Q: What does HSE06@PBE give for CsCl-type CsI (Pm-3m)?
A: The computed electronic band gap is 4.56 eV.
Experiment gives it a band gap of 6.0 eV.

Task: estimate the DFT (PBE) result for TaTi (Cmmm) (under biaxial strain of +1% in the (010) plane, other dimensions fixed).
Answer: computed electronic band gap 0.00 eV

Q: What does PBE0@PBE give for TaYO4 (P21) (+1.12% shear deformation between [001] and [010])?
A: The computed electronic band gap is 5.72 eV.
Experimentally, TaYO4 (P2/c) has an optical gap of 5.1 eV (at an unstated temperature, from absorption and luminescence, on a powder).

Task: estimate the HSEsol result for WMoTe4 (P-6m2).
Answer: computed electronic band gap 1.11 eV

Q: What does DFT (PBEsol) give for SnZrBa2O6 (P4/mmm) (biaxial ε_∥ = +2.4%, (110) plane)?
A: The computed electronic band gap is 2.97 eV.
In the lab, unstrained BaZr0.5Sn0.5O3 (alloy, Pm-3m) shows a band gap of 4.2 eV (UV-vis diffuse reflectance at room temperature).

Task: estimate the GFN1-xTB (tight binding) result for GeSi5N8 (R-3m) (-3% biaxial strain in the (0001) plane, other dimensions held).
Answer: computed electronic band gap 2.68 eV

Q: What does HSE06@PBE give for InGaAlSb3 (Imm2) (+3% shear strain between [010] and [100])?
A: The computed electronic band gap is 0.80 eV.

Task: estimate the HSE06@PBE result for Au7InO4 (C2/m) (biaxial ε_∥ = +1%, (100) plane).
Answer: computed electronic band gap 1.13 eV

Q: What does GW (G0W0@PBE) give for zinc-blende InP (F-43m)?
A: The computed electronic band gap is 0.95 eV.
In the lab, it shows a band gap of 1.35 eV (300 K).

Q: What does HSE06 hybrid DFT give for a 2D sheet of SnPbSe2Te?
A: The computed electronic band gap is 0.00 eV.

Q: What does DFT (PBEsol) give for CaHCl (P4/nmm)?
A: The computed electronic band gap is 3.76 eV.

Task: estimate the PBEsol+U result for chalcopyrite GaCuSe2 (biaxial ε_∥ = -1.5%, (001) plane).
Answer: computed electronic band gap 0.56 eV
In experiments on unstrained GaCuSe2 (chalcopyrite, I-42d), the band gap is 1.68 eV (300 K).